Calculated properties

Ga3InBP5 (R3m, No. 160), -2.25% biaxial strain in the (11-20) plane, other dimensions held
functional: evGW0@r²SCAN
calculated band gap: 0.9 eV

Al4GaY2Si (Amm2, No. 38), +0.75% biaxial strain in the (001) plane
functional: OFR2
density of states within about 0.2 eV of the Fermi level: 0.245 states/eV per atom

CaPbHgO2Cl2 (Cm)
functional: r2SCAN meta-GGA
electron effective mass: 0.71 electron masses

TaV3S2Se4Te2 (P3m1, No. 156), on the lattice of W3TaS2Se4Te2
functional: rev-vdW-DF2
density of states within about 0.4 eV of the Fermi level: 0.586 states/eV per atom
spin polarisation near the Fermi level: -17.94 %
largest spin moment on one atom: 0.921 μB

SnRb2ClBr5 (I4mm, No. 107)
functional: HSE06 hybrid DFT
formation energy: -1.4 eV per atom

SnZnCu2O4 (P1, No. 1)
functional: SevenNet-0 (machine-learned potential)
bulk modulus: 119 GPa

NiY5Se4 (I4/m, No. 87), +1.6% biaxial strain in the (001) plane
functional: DFT (PBEsol)
density of states within about 0.2 eV of the Fermi level: 0.696 states/eV per atom
energy relative to the unstrained cell: 6.727 meV/atom
mean in-plane stress, positive in tension: 2.783 GPa

BiSc4S3 (I4/mmm, No. 139)
functional: MACE-MPA-0 (machine-learned potential)
shear modulus (Hill average): 43.11 GPa
Young's modulus (Hill average): 109.3 GPa
elastic constant C11: 179.0 GPa
elastic constant C12: 21.84 GPa
elastic constant C13: 26.63 GPa
elastic constant C33: 198.9 GPa

CsCl-type ruthenium aluminide
functional: DFT-LDA
density of states within about 0.2 eV of the Fermi level: 0.753 states/eV per atom
mean Fermi velocity: 5.828 10⁵ m/s

LiNbO3-type zinc metagermanate (R3c, No. 161), at 4.5 GPa
functional: HSE06 hybrid DFT
volume: 9 Å³ per atom

Al3RhHg2 (R-3m, No. 166), at 10 GPa
functional: PET-OMat-S (machine-learned potential)
shear modulus (Hill average): 31.01 GPa
Young's modulus (Hill average): 86.49 GPa
elastic constant C11: 159.3 GPa
elastic constant C12: 107.3 GPa
elastic constant C13: 114.8 GPa
elastic constant C33: 284.2 GPa

Ru2CuAl6 (C2/m)
functional: r2SCAN meta-GGA
volume: 14 Å³ per atom

C4H5N3Te (P-1, No. 2)
functional: rVV10
remark: doubtful
hole mass (harmonic mean over directions): 2.366 m_e

calcium fluoride (CaF2) (Fm-3m, No. 225)
functional: HSE06 hybrid DFT
volume: 14 Å³ per atom
experiment: volume 13.59 Å³/atom (diffraction)

SmKSe2 (R-3m, No. 166)
functional: MACE-MPA-0 (machine-learned potential)
volume: 31 Å³ per atom

PbNiC2O6 (R-3m)
functional: optB88-vdW
magnetic moment: 0.2 μB per atom

chalcopyrite cadmium germanium arsenide, -1.2% biaxial strain in the (100) plane
functional: r2SCAN meta-GGA
volume: 25 Å³ per atom

Ta2WS4Se2 (P-6m2, No. 187)
functional: HSE06+D3(BJ)
calculated band gap: 0.0 eV

Cs3Cu2I (P4/mmm)
functional: r2SCAN meta-GGA
formation energy: -0.3 eV per atom

ReRa2LiO6 (Fm-3m, No. 225)
functional: HSE06+BSE
binding energy of the lowest direct exciton: 1.311 eV
energy of the lowest bright exciton: 2.539 eV

CrCs3O8 (I-42m, No. 121)
functional: AM05
formation energy: -1.1 eV per atom

PtMg2Sr (Cmcm, No. 63)
functional: PET-OMat-S (machine-learned potential)
formation energy: -0.6 eV per atom

BaGaP2O8 (C2/m)
functional: MACE-MPA-0 (machine-learned potential)
volume: 14 Å³ per atom

L12 PtFe3 (Pm-3m, No. 221), +4.5% uniaxial strain along [110], other dimensions held
functional: r2SCAN meta-GGA
magnetic moment: 2.4 μB per atom
experiment: unstrained Fe0.75Pt0.25 (Pm-3m): saturation moment per atom 2.15 μB

CdAg4La5 (P4/mmm, No. 123)
functional: PET-OMAD-S (machine-learned potential)
volume: 27 Å³ per atom

rock-salt lanthanum phosphide
functional: DFT (PBEsol)
density of states within about 0.2 eV of the Fermi level: 0.129 states/eV per atom

C36H30S6 (P-1)
functional: HSE06+D3
calculated smallest direct gap: 1.806 eV

Ag3Ca2BaO6 (C2/m, No. 12)
functional: r2SCAN meta-GGA
density of states within about 0.4 eV of the Fermi level: 0.154 states/eV per atom

GaAu5P (P4/mmm, No. 123)
functional: optB88-vdW
formation energy: 0.1 eV per atom

SnTa2S4Se2 (P3m1, No. 156), -1.2% biaxial strain in the (0001) plane
functional: vdW-DF-cx
density of states within about 0.2 eV of the Fermi level: 0.702 states/eV per atom

ordered Si0.5Ge0.375Sn0.125 (Pmm2, No. 25), +4.5% biaxial strain in the (010) plane
functional: r2SCAN meta-GGA
longest distance from Sn to its first shell of neighbours: 2.624 Å
strain normal to the (010) plane: -1.534 %

NiMnFe2 (Fm-3m, No. 225)
functional: MS-PBEl
magnetic moment: 2.0 μB per atom